Simulation summary

Within PET-MAD-S 1.6 (machine-learned potential), trigonal Zn₂AsBr in #156 (remark: without LO-TO splitting) is found to have a maximum zone-center phonon frequency (no LO-TO splitting) of 280 1/cm.

Within MACE-MPA-0 (machine-learned potential), PdCd2Al in Pm (remark: without LO-TO splitting) is found to have a maximum zone-center phonon frequency (no LO-TO splitting) of 272 1/cm.

monoclinic GeSSe in #10 was studied in PBE+D3(BJ) (remark: without LO-TO splitting), where its maximum zone-center phonon frequency (no LO-TO splitting) equals 344 1/cm.

LuAuSn in F-43m (at 2 GPa) was studied in r2SCAN meta-GGA (remark: without LO-TO splitting), where its maximum zone-center phonon frequency (no LO-TO splitting) equals 148 1/cm.

Within GGA-PBE, a two-dimensional structure of Ga₂Se₂Te (keeping the Sb₂Se₂Te lattice) (remark: without LO-TO splitting) is found to have a maximum zone-center phonon frequency (no LO-TO splitting) of 187 1/cm.

A sheet of AgBP2S6 (+1.5% biaxial strain in its plane) was studied in r²SCAN+rVV10 (remark: without LO-TO splitting), where its maximum zone-center phonon frequency (no LO-TO splitting) equals 654 1/cm.

tetragonal cesium superoxide in #139 (+2% biaxial strain parallel to (001), zero out-of-plane strain) was studied in GGA-PBEsol (remark: without LO-TO splitting), where its maximum zone-center phonon frequency (no LO-TO splitting) equals 1190 1/cm. Experimentally, unstrained CsO2 (I4/mmm) has a highest zone-centre phonon of 1136 cm⁻¹ (single crystal, Raman).

TiS in P63/mmc (+2.25% biaxial strain in the (0001) plane) was studied in r2SCAN meta-GGA (remark: without LO-TO splitting), where its maximum zone-center phonon frequency (no LO-TO splitting) equals 343 1/cm.

lonsdaleite-type tin ((112̄0) in-plane biaxial strain of -3%) was studied in GFN1-xTB (tight binding) (remark: without LO-TO splitting), where its maximum zone-center phonon frequency (no LO-TO splitting) equals 230 1/cm. Measurements on unstrained Sn (β-Sn, I41/amd) find a highest zone-centre phonon of 132.5 cm⁻¹ (Γ5 mode, neutron scattering).

cubic NaBr (sodium bromide) in #216 was studied in GGA-PBE (remark: without LO-TO splitting), where its maximum zone-center phonon frequency (no LO-TO splitting) equals 153 1/cm. In experiments on NaBr (Fm-3m), the highest zone-centre phonon is 135 cm⁻¹ (film, far-infrared transmission).

Within GGA-PBE, rhombohedral InGaO₃ in #148 ((0001) in-plane biaxial strain of -1%) (remark: without LO-TO splitting) is found to have a maximum zone-center phonon frequency (no LO-TO splitting) of 622 1/cm.

Within GFN1-xTB (tight binding), hexagonal SiGe in #186 (remark: without LO-TO splitting) is found to have a maximum zone-center phonon frequency (no LO-TO splitting) of 437 1/cm. In the lab, Si0.5Ge0.5 (diamond-type random alloy, Fd-3m) shows a highest zone-centre phonon of 490 cm⁻¹ (film, 300 K, Raman scattering).

cubic ZrGeSi₄N₈ in #216 was studied in GGA-PBEsol (remark: without LO-TO splitting), where its maximum zone-center phonon frequency (no LO-TO splitting) equals 1020 1/cm.

O1-NiO2 in P-3m1 was studied in PET-OMAD-S+D3(BJ) (machine-learned potential) (remark: without LO-TO splitting), where its maximum zone-center phonon frequency (no LO-TO splitting) equals 642 1/cm.

trigonal InGaN₂ in #156 (at 9 GPa) was studied in GGA-PBEsol (remark: without LO-TO splitting), where its maximum zone-center phonon frequency (no LO-TO splitting) equals 694 1/cm.

Within PET-MAD-S 1.6 (machine-learned potential), trigonal SnZnSeTe in #156 (remark: without LO-TO splitting) is found to have a maximum zone-center phonon frequency (no LO-TO splitting) of 198 1/cm.

trigonal Nb₂S₃Se in #156 was studied in GFN1-xTB (tight binding) (remark: without LO-TO splitting), where its maximum zone-center phonon frequency (no LO-TO splitting) equals 342 1/cm.

Within SevenNet-0 (machine-learned potential), tetragonal Pb₂HgCl₆ in #139 (remark: without LO-TO splitting) is found to have a maximum zone-center phonon frequency (no LO-TO splitting) of 219 1/cm.

Within GGA-PBEsol, trigonal Zn₂SeS in #156 (-1% uniaxial strain parallel to [112̄0]) (remark: without LO-TO splitting) is found to have a maximum zone-center phonon frequency (no LO-TO splitting) of 331 1/cm.

Within PBE+D3(BJ), monoclinic ZrCl₄ (zirconium(IV) chloride) in #13 (+2.4% uniaxial strain parallel to [100]) (remark: without LO-TO splitting) is found to have a maximum zone-center phonon frequency (no LO-TO splitting) of 396 1/cm.

Within GGA-PBEsol, rhombohedral RbIF₂ in #166 (remark: without LO-TO splitting) is found to have a maximum zone-center phonon frequency (no LO-TO splitting) of 445 1/cm.

Within GGA-PBEsol, InGaNAs in R3m (remark: without LO-TO splitting) is found to have a maximum zone-center phonon frequency (no LO-TO splitting) of 542 1/cm.

trigonal Cd₆S₅Se in #164 was studied in MACE-MPA-0 (machine-learned potential) (remark: without LO-TO splitting), where its maximum zone-center phonon frequency (no LO-TO splitting) equals 250 1/cm.

Within PET-OMAD-S (machine-learned potential), rhombohedral Na₂SnWO₆ in #148 (remark: without LO-TO splitting) is found to have a maximum zone-center phonon frequency (no LO-TO splitting) of 885 1/cm.

tetragonal La₂ScAlO₆ in #123 was studied in GGA-PBEsol (remark: without LO-TO splitting), where its maximum zone-center phonon frequency (no LO-TO splitting) equals 754 1/cm.

orthorhombic PtAgCuAl in #47 was studied in MACE-MPA-0 (machine-learned potential) (remark: without LO-TO splitting), where its maximum zone-center phonon frequency (no LO-TO splitting) equals 242 1/cm.

Within PET-OMAD-S (machine-learned potential), AlN (aluminum nitride) (keeping the GaN lattice) (remark: without LO-TO splitting) is found to have a maximum zone-center phonon frequency (no LO-TO splitting) of 649 1/cm. In the lab, AlN (F-43m) shows a highest zone-centre phonon of 646 cm⁻¹ (film, infrared spectroscopic ellipsometry).

Within GGA-PBEsol, a two-dimensional structure of H₂MnO₂ (in-plane ε_xx = ε_yy = +1%) (remark: without LO-TO splitting) is found to have a maximum zone-center phonon frequency (no LO-TO splitting) of 3733 1/cm.

Within MACE-MPA-0+D3(BJ) (machine-learned potential), ScInN2 in R-3m (remark: without LO-TO splitting) is found to have a maximum zone-center phonon frequency (no LO-TO splitting) of 517 1/cm.

Cu2InScO4 in P2/m was studied in DFT-LDA (remark: without LO-TO splitting), where its maximum zone-center phonon frequency (no LO-TO splitting) equals 698 1/cm.

Within PET-MAD-S 1.6 (machine-learned potential), hexagonal TaGe in #194 (remark: without LO-TO splitting) is found to have a maximum zone-center phonon frequency (no LO-TO splitting) of 311 1/cm.

trigonal SnSi₅ in #156 was studied in PET-OMat-S (machine-learned potential) (remark: without LO-TO splitting), where its maximum zone-center phonon frequency (no LO-TO splitting) equals 478 1/cm.